Computed values

MnVC2 (P-6m2) (-3% strain applied along the [0001] axis) was studied in MACE-MPA-0 (machine-learned potential), where its volume equals 9 Å³/atom.
Experimentally, Sr2NBr (R-3m) has a volume of 24.37 Å³/atom (diffraction). strontium nitride bromide (R-3m) was studied in PBE+D3(BJ), where its volume equals 24 Å³/atom.
Within rev-vdW-DF2, ZrTaNb2N4 (P-6m2) (-3% strain applied along the [0001] axis) is found to have a volume of 11 Å³/atom.
TaCoAs (Pnma) was studied in DFT (PBE), where its volume equals 14 Å³/atom.
Experimentally, unstrained TmVO4 (I41/amd) has a volume of 12.66 Å³/atom (diffraction). zircon-type thulium vanadate (-2% strain applied along the [110] axis) was studied in DFT (PBE), where its volume equals 13 Å³/atom.
GeSi2O6 (C2) (+2.4% strain applied along the [100] axis) was studied in MACE-MPA-0 (machine-learned potential), where its volume equals 14 Å³/atom.
BaMnPBi (I4/mmm) (-3% strain applied along the [001] axis) was studied in DFT (PBE) (remark: not the ground state), where its volume equals 27 Å³/atom.
Within SevenNet-l3i5 (machine-learned potential), LuVMo2 (P2/m) is found to have a volume of 17 Å³/atom.
Pb5STe4 (I4/mmm) (external pressure of 3 GPa) was studied in PET-MAD-S 1.6 (machine-learned potential), where its volume equals 31 Å³/atom.
Mo2VReS8 (P-6m2) was studied in PBE+D3(BJ), where its volume equals 17 Å³/atom.
Within SevenNet-0 (machine-learned potential), AuGaSeTe (R3m) ((0001) in-plane biaxial strain of +0.5%) is found to have a volume of 29 Å³/atom.
Within PET-OMat-S (machine-learned potential), HfZrAu2Al2 (P-62m) is found to have a volume of 19 Å³/atom.